Simulation summary

[rVV10] Re2TaS5Se (P3m1): volume = 19.3 Å³ per atom
[hybrid DFT (HSE06)] Ti2ScMgN (P4/mmm): volume = 15.5 Å³ per atom
[HISS] MnBiSbO6 (P312): volume = 12.5 Å³ per atom
[OFR2] Au2CaGe2 (I4/mmm): volume = 20.1 Å³ per atom; vs experiment: volume = 20.08 Å³/atom (diffraction)
[N12] ZnPdZr2 (P4/mmm): volume = 18.2 Å³ per atom
[WC] GaAl2InAs2PSb (Pm): volume = 25.0 Å³ per atom
[optB86b-vdW] MgCN2 (R-3m), +2% biaxial strain in the (11-20) plane: volume = 11.2 Å³ per atom
[r2SCAN+D3(BJ)] ZrSe2Br2 (C2/m), -1.2% biaxial strain in the (001) plane: volume = 27.1 Å³ per atom
[PET-MAD-S 1.6 (machine-learned potential)] ZrSi2CGe2 (Imm2): volume = 18.8 Å³ per atom
[DFT (r2SCAN)] Cd2GeSe4 (I-4): volume = 27.1 Å³ per atom
[SOGGA] CuRu2 (I4/mmm): volume = 12.8 Å³ per atom
[DFT-PBEsol] PtSrAs (P-6m2): volume = 23.1 Å³ per atom